Calculated properties

With Boltzmann equation in the hybrid HSE06, we obtain for AlHf2N MAX phase (remark: without scattering by electrons; metallic, and in good metals electrons carry most of the heat; the lattice part leaves out scattering by electrons, so may be too high) an electronic thermal conductivity by Wiedemann Franz at 300 K (r2SCAN) of 40.00 W/(m K), a ratio of the best direction's lattice thermal conductivity to the worst's at 300 K by the Boltzmann equation in HSE06 of 1.98, a lattice thermal conductivity in its worst direction at 300 K by the Boltzmann equation in HSE06 of 16.64 W/(m K), a mean lattice thermal conductivity at 300 K by the Boltzmann equation in HSE06 of 27.49 W/(m K) and a mean lattice thermal conductivity in HSE06 at 300 K in grains of 20 nm of 6.28 W/(m K).
With r2SCAN+rVV10, we obtain for BeSnAsP (Cc) a bulk modulus of 75 GPa.
With r²SCAN, we obtain for the (105) surface of Zr3TiO8 (I-42m) a surface energy of 1.44 J/m².
Experimentally, BaNiS2 (P4/nmm) has a volume of 21.82 Å³/atom (diffraction). Calculations on BaNiS2 (P4/nmm) with optB86b-vdW yield a volume of 21.2 Å³ per atom.
Calculations on hausmannite (Mn3O4) with r2SCAN+U yield a Debye mean of the sound speeds of 3.56 km/s, a highest sound speed in any direction of 7.51 km/s, a lowest sound speed in any direction of 2.27 km/s, an acoustic impedance of a polycrystal of 31.6 MRayl and a least lattice thermal conductivity at 300 K by Cahill's model of 1.18 W/(m K).
Calculations on CuMnNiO4 (P4322) (temperature: 300, grain: 20) with Boltzmann equation in PET-OMat, on a structure that the potential relaxed and DFT didn't yield a mean width of the phonons, as a share of their frequency, at 300 K by the Boltzmann equation in a learned potential of 1.70 %, a share of the lattice thermal conductivity that is tunnelling between modes at 300 K by the Boltzmann equation in a learned potential of 6.82 %, a share of the heat-carrying phonons' scattering that is by four-phonon collisions at 300 K by the Boltzmann equation in a learned potential of 5.4 % and a free path beyond which half of the heat is carried at 300 K by the Boltzmann equation in a learned potential of 52.3 nm.
With HSE06+D3, we obtain for ReTe2 (P-1) a volume of 23.6 Å³ per atom.
With Boltzmann equation in r2SCAN+rVV10, we obtain for Mo2TcSe4 (P-1) a share of the lattice thermal conductivity that is tunnelling between modes at 300 K by the Boltzmann equation in r2SCAN of 0.96 % and a mean width of the phonons, as a share of their frequency, at 300 K by the Boltzmann equation in r2SCAN of 0.74 %.